{"formula": "BiRuFe2O6", "sg": "No. 146", "xc": "PBE", "remark": "not the ground state", "formation energy [eV/atom]": -1.15}
{"formula": "zincblende CrSb", "xc": "AM05", "remark": "doubtful: it includes the strain energy of another functional's geometry", "formation energy [eV/atom]": 0.87, "experiment": "CrSb (P63/mmc): formation enthalpy = -5.999 kJ/mol (powder, 298 K, high-temperature direct synthesis calorimetry)"}
{"formula": "TiSi3C4", "sg": "No. 156", "xc": "MACE-MPA-0 (machine-learned potential)", "formation energy [eV/atom]": -0.17}
{"formula": "TiZrO4", "sg": "No. 115", "xc": "WC", "remark": "doubtful: it includes the strain energy of another functional's geometry", "formation energy [eV/atom]": -3.21, "experiment": "TiZrO4 (orthorhombic alpha-PbO2 type, disordered, Pbcn): formation enthalpy = -2015 kJ/mol (powder, 298 K, oxide-melt solution calorimetry with tabulated oxide enthalpies)"}
{"formula": "InSc2AlN4", "sg": "No. 119", "xc": "revTPSS", "remark": "doubtful: it includes the strain energy of another functional's geometry", "formation energy [eV/atom]": -1.14}
{"formula": "Al2GaAs3", "sg": "No. 119", "xc": "MACE-MPA-0 (machine-learned potential)", "formation energy [eV/atom]": -0.44}
{"formula": "Li3CuB4C4", "sg": "No. 10", "xc": "PBE+D3(BJ)", "remark": "doubtful: it includes the strain energy of another functional's geometry", "formation energy [eV/atom]": -0.28}
{"formula": "TaSi2CGe2", "sg": "No. 156", "xc": "PET-OMat-S (machine-learned potential)", "formation energy [eV/atom]": 0.30}